- Ca-Ti-Ir-Ga compound CaTiIrGa [F-43m, cubic]: DFT (PBEsol) V/N 16 A^3/atom
- Ag₂SiS₃ [P2₁/c, monoclinic], +1% (001) biaxial strain: SevenNet-0 (machine-learned potential) V/N 23 A^3/atom
- Hf-Co-In compound HfCoIn₅ [P4/mmm, tetragonal]: r²SCAN+rVV10 V/N 20 A^3/atom
- HfAuSiAs [P4/nmm, tetragonal]: SOGGA V/N 17 A^3/atom
- Pd-Au compound PdAu [R-3m, rhombohedral], +3% (11-20) biaxial strain: r2SCAN meta-GGA V/N 17 A^3/atom
- lead tin zinc selenide PbSn₂ZnSe₄ [P4mm, tetragonal]: SOGGA V/N 25 A^3/atom
- Pb4CdS3Se2 [R3m]: DFT (PBEsol) V/N 25 A^3/atom
- Ge3Sn2Se2Te3 [C2/m]: PET-OMat-S (machine-learned potential) V/N 28 A^3/atom
- Al₅PAs₄ [R-3m, rhombohedral], uniaxial [0001] strain of +2.4%: DFT (PBEsol) V/N 18 A^3/atom
- tantalum selenide Ta₂Se₃ [P2₁/m, monoclinic], +1.5% (100) biaxial strain: HISS V/N 20 A^3/atom
- MnAl (manganese aluminum) [Pm-3m, cubic], uniaxial [111] strain of -1.5%: WC V/N 12 A^3/atom
- Ga₃AlTeSe₃ [P3m1, trigonal]: rev-vdW-DF2 V/N 26 A^3/atom
- hafnium niobium antimonide Hf₂NbSb [P4/mmm, tetragonal]: MS-B86bl V/N 20 A^3/atom
- YSc2AlN4 [Cm]: PET-OMat-S (machine-learned potential) V/N 12 A^3/atom
- cesium barium cadmium arsenide Cs₂BaCdAs₂ [Pccm, orthorhombic]: DFT (PBEsol) V/N 36 A^3/atom
- barium magnesium copper arsenide Ba₃Mg₂Cu₂As₄ [P-3m1, trigonal]: r2SCAN meta-GGA V/N 26 A^3/atom
- A15 Nb3Al [Pm-3n]: HISS V/N 17 A^3/atom
- bcc Sn [Im-3m]: CHGNet 0.3.0 (machine-learned potential) V/N 28 A^3/atom; vs measured: Sn (I41/amd): volume 27.06 Å³/atom (298 K, diffraction)
- Hf₂SnSSe₅ [P3m1, trigonal], -1% (0001) biaxial strain: PET-OMAD-S+D3(BJ) (machine-learned potential) V/N 22 A^3/atom
- AlGa2N2P [P3m1]: MACE-MPA-0 (machine-learned potential) V/N 14 A^3/atom
- zirconium molybdenum carbide Zr₃MoC₄ [I4/mmm, tetragonal]: r2SCAN meta-GGA V/N 12 A^3/atom
- silver tin antimonide Ag₄SnSb [P4mm, tetragonal]: OFR2 V/N 20 A^3/atom
- Pt7Ge2Si2 [P3m1]: PET-MAD-S 1.6 (machine-learned potential) V/N 17 A^3/atom
- Pt-Au-Ag-In compound PtAu₂AgIn₂ [R3m, rhombohedral], under 6 GPa pressure: DFT (PBEsol) V/N 20 A^3/atom
- BaAgPbGa2 [Imm2]: DFT (PBEsol) (remark: doubtful: it relaxed to a cell whose proportions differ from the given one's by over 8%) V/N 25 A^3/atom
- barium strontium aluminum oxide BaSrAl₄O₈ [P-31m, trigonal]: HSE06 hybrid DFT V/N 14 A^3/atom
- InGaP2 [P3m1]: r2SCAN meta-GGA V/N 23 A^3/atom
- RuO4 [C2/c], at 3 GPa: rev-vdW-DF2 V/N 13 A^3/atom
- chromium molybdenum phosphide CrMoP₂ [P-6m2, hexagonal], P-6m2 configuration, 12% heteroatomic pairs: PET-OMat-S (machine-learned potential) V/N 13 A^3/atom
- nickel lithium manganese oxide NiLi₂Mn₂O₆ [R3, rhombohedral]: DFT (PBEsol) V/N 9 A^3/atom; vs measured: NiLi2Mn2O6 (Cmce): volume 9.74 Å³/atom (diffraction)
- Ni8AgAu3 [P-6m2]: EAM (force field) V/N 13 A^3/atom
- Mg₂Ge₂P₃As [Pm, monoclinic], uniaxial [001] strain of -3%: r2SCAN meta-GGA V/N 23 A^3/atom